First-principles data

When InGeSbTe4 (R3m) is calculated with rev-vdW-DF2, the near-Fermi-level density of states (DOS, window half-width ≈ 0.4 eV) is 0.316 states/eV per atom.

We ran HSE06@PBE on the (0001) surface of corundum-type In2O3 (R-3c) (4.8 Å film) and found that its theoretical minimum vertical band gap is 2.688 eV. When bulk In2O3 (cubic, Ia-3) is measured, the band gap is 2.8 eV (direct).

We ran PBEsol on hexagonal Cr2SbTe(11-20) (P-6m2) (t_film = 8.0 Å) and found that its near-Fermi-level density of states (DOS, window half-width ≈ 0.2 eV) is 0.577 states/eV per atom, its electron spin polarization in an energy window around EF is 19.10 % and its largest single-site spin moment (m_max) is 3.294 μ_B.

We ran PBEsol on cubic AlCuRu(110) (F-43m) (t_film = 6.0 Å) and found that its surface energy σ is 1.59 J/m².

When GaAlO3 (R3c) is calculated with PBE+D3(BJ), the theoretical VBM–CBM gap is 3.65 eV. As measured, GaAlO3 (alloy, R-3c) has a band gap of 6.45 eV (film, XPS energy-loss onset).

We ran PBE on tetragonal FeSbO4(110) (I41md) (t_film = 7.1 Å) and found that its electron affinity is 6.02 eV.

We ran r²SCAN+D3(BJ) on Li9Bi2Sb (Immm) and found that its ΔEf is -0.69 eV/atom.

We ran PBE on the (11-20) surface of In2AlP2As (P3m1) (4.2 Å film) and found that its electron affinity is 3.57 eV.

We ran PBE on the (110) surface of galena (PbS) (Fm-3m) (6.4 Å film) and found that its work function φ is 4.29 eV. When PbS (Fm-3m) is measured, the work function is 4.8 eV.

When a neutral aluminum antisite on the arsenic site (site 1 of 4) in monoclinic ordered AlAs0.875Sb0.125 (C2) (32-atom supercell) is calculated with r2SCAN (remark: doubtful: the moment doesn't fit the electron count, so bands are partly filled on this k-mesh), the total spin moment ms of the cell is 0.666 μ_B and the largest single-site spin moment (m_max) is 0.057 μ_B.

We ran mBJ on a neutral gallium-site vacancy in tetragonal ordered In0.5Ga0.5N (I-42d) (32-atom supercell) and found that its theoretical largest Eg near the Fermi energy is 0.714 eV and its theoretical gap between the highest occupied and lowest unoccupied levels is 0.049 eV. Measurements on In0.5Ga0.5N (alloy, wurtzite, P63mc) find a band gap of 1.75 eV (film, 295 K, optical absorption).

When substitutional zinc on the nickel site in monoclinic NiCo2Si6 (C2/m) (1-in-4 replacement) is calculated with optB88-vdW, the near-Fermi-level density of states (DOS, window half-width ≈ 0.4 eV) is 0.217 states/eV per atom.

When a (110) film of InSb (about 12 Å thick) is calculated with PBEsol, the electron affinity is 3.98 eV.

We ran rVV10 on a neutral bromine-site vacancy (site 3 of 3) in monoclinic SbOBr3 (C2/m) (30-atom supercell) (remark: doubtful: the average over energy may be far from the value at the Fermi level itself, and can even change the other way) and found that its near-Fermi-level density of states (DOS, window half-width ≈ 0.4 eV) is 0.364 states/eV per atom.

When rhombohedral ZnSiN2 (R-3m) is calculated with PBEsol, the theoretical largest Eg near the Fermi energy is 2.226 eV and the theoretical gap between the highest occupied and lowest unoccupied levels is 2.226 eV.

When the (100) surface of ZrO2 (P42/nmc) (5.4 Å film) is calculated with PBEsol, the electron affinity is 2.17 eV. As measured, ZrO2 (phase not stated) has an electron affinity of 2.07 eV.

When trigonal NiPdSi (P3m1) is calculated with LDA (remark: doubtful: it includes the strain energy of another functional's geometry), the ΔEf is -0.53 eV/atom.

We ran PBE on orthorhombic ordered Hf0.5Ti0.5Si(010) (Pmc21) (t_film = 10.2 Å) and found that its work function φ is 3.64 eV.

When substitutional tantalum on the molybdenum site in tetragonal ordered W0.5Mo0.5O3 (P4mm) (1-in-4 replacement) is calculated with WC (remark: doubtful: it includes the strain energy of another functional's geometry), the substitution energy is -1.22 eV.

When monoclinic InAlSc4N6(010) (C2/m) (t_film = 4.7 Å) is calculated with PBEsol, the work function φ is 3.31 eV.

When substitutional gallium on the aluminum site (site 2 of 2) in D022 Al3Zr (1-in-27 replacement) is calculated with PBEsol (remark: doubtful: it includes the strain energy of another functional's geometry), the substitution energy is -0.06 eV.

We ran PBEsol on substitutional arsenic on the germanium site in triclinic GeSi5 (P-1) (1-in-4 replacement) (remark: doubtful: it includes the strain energy of another functional's geometry) and found that its substitution energy is 0.28 eV.

We ran PBE on a neutral gallium-site vacancy (site 3 of 3) in monoclinic ordered In0.5Ga1.5O3 (Cm) (30-atom supercell) and found that its total spin moment ms of the cell is 2.999 μ_B and its largest single-site spin moment (m_max) is 0.625 μ_B.

We ran PBE on a neutral nitrogen-site vacancy in cubic ordered Al0.75In0.25N (P-43m) (32-atom supercell, referenced to the pure elements) and found that its ΔEf is 4.01 eV.

When monoclinic WTaS4 (C2/m) is calculated with PBE+D3(BJ), the ΔEf is -1.07 eV/atom.

We ran PBE+D3(BJ) on a neutral indium-site vacancy in monoclinic GaIn2As3 (Cm) (30-atom supercell) and found that its total spin moment ms of the cell is 1.076 μ_B and its largest single-site spin moment (m_max) is 0.410 μ_B.

We ran PBEsol on cubic Sc2ZnSe4 (Fd-3m) and found that its ΔEf is -1.40 eV/atom.

We ran PBE on substitutional lead on the indium site in rhombohedral InAuSeTe (R3m) (1-in-7 replacement) and found that its lattice parameter a is 4.543 Å, its c-axis length is 22.02 Å, its doped-site bond distance d_avg, averaged over the 4 nearest neighbours is 3.067 Å and its relative change in volume per atom is 1.218 %.

We ran PBEsol on monoclinic Al4Ni3(001) (C2/m) (t_film = 4.5 Å) and found that its near-Fermi-level density of states (DOS, window half-width ≈ 0.2 eV) is 0.613 states/eV per atom.

We ran PBE on tetragonal SnInAu (I4mm) and found that its ΔEf is -0.07 eV/atom.

We ran PBE+D3 on triclinic InBi4SbTe9 (P1) and found that its theoretical gap between the highest occupied and lowest unoccupied levels is 0.074 eV.

We ran PBEsol on a neutral nickel antisite on the copper site in orthorhombic Al3CuNi2 (Cmmm) (24-atom supercell) and found that its near-Fermi-level density of states (DOS, window half-width ≈ 0.4 eV) is 0.332 states/eV per atom.